Computed values

WC gives In2GaSb2Bi in Imm2 a calculated band gap of 0.00 eV.
hybrid DFT (HSE06) gives an atomically thin sheet of InAuS2 (on the lattice of AuInSe2) a calculated band gap of 0.00 eV.
HSE06@PBE gives Al3PAs2 in Cmc21 (+3% uniaxial strain along [010]) a calculated band gap of 2.18 eV.
DFT-PBEsol predicts that MoTi2N3 in I4/mmm, #139 (at 8 GPa) has a calculated band gap of 0.00 eV.
DFT-PBEsol predicts that Cu2Na2TeO6 in C2/m, #12 (+0.5% uniaxial strain along [001]) has a calculated band gap of 0.75 eV.
GW (G₀W₀@PBEsol) gives ilmenite-type SnMgO3 in R-3, #148 a calculated band gap of 4.58 eV. When SnMgO3 (phase not stated) is measured, the optical gap is 3.38 eV (film, direct allowed, spray-deposited from 1:1 Mg:Sn solution, annealed at 500 C, Tauc plot).
LDA (VWN) predicts that Pb2Bi2Se5 in P-3m1 (-1% biaxial strain in the (0001) plane) has a calculated band gap of 0.33 eV.
GW (G₀W₀@PBE) predicts that ordered In0.75Ga0.25P in P-43m, #215 (-3.6% uniaxial strain along [110], other dimensions held) has a calculated band gap of 1.41 eV. When In0.75Ga0.25P (P63mc) is measured, the band gap is 1.6 eV (nanostructure, 10 K, photoluminescence assigned to band-to-band emission).
GFN1-xTB (tight binding) predicts that Mo2WZrS8 in Pmm2, #25 (+2% uniaxial strain along [100], other dimensions held) (remark: doubtful: it relaxed to a cell whose proportions differ from the given one's by over 8%) has a calculated band gap of 0.00 eV.
GFN1-xTB (tight binding) gives GaB3N3P in Pmm2, #25 (at 2 GPa) a calculated band gap of 0.75 eV.
DFT-PBEsol gives ordered Mg0.75Hg0.25 in Pm-3m, #221 a calculated band gap of 0.00 eV. In experiments on Mg0.75Hg0.25 (hP8 (Na3As), P63/mmc), the band gap is 0 eV (a metal, no gap).
hybrid DFT (HSE06) predicts that 3R-MoS2 in R3m, #160 has a calculated band gap of 1.33 eV.
PBE0 gives 2H-Si0.5Ge0.5 (+2.4% biaxial strain in the (11-20) plane, other dimensions held) a calculated band gap of 1.51 eV. Experimentally, Si0.5Ge0.5 (alloy, amorphous) has an optical gap of 1.43 eV (film, hydrogenated a-Si,Ge:H, about 50 at.% Ge, magnetron sputtered, Tauc plot).
PW91 gives Ti2ZrBa3O9 in Cmmm, #65 (-1.6% uniaxial strain along [100]) a calculated band gap of 1.95 eV.
hybrid DFT (HSE06) gives HfSnO4 in I41md a calculated band gap of 3.73 eV.
HSE06@PBE gives GaInSSe in R3m, #160 a calculated band gap of 1.34 eV.